First-principles data

Task: estimate the MACE-MPA-0 (machine-learned potential) result for hexagonal YCl₃ (P6₃/m, #176) (pressurized to 2 GPa).
Answer: average volume per atom 23.5 Å3/atom
When YCl3 (C2/m) at ambient pressure is measured, the volume is 31.05 Å³/atom (diffraction).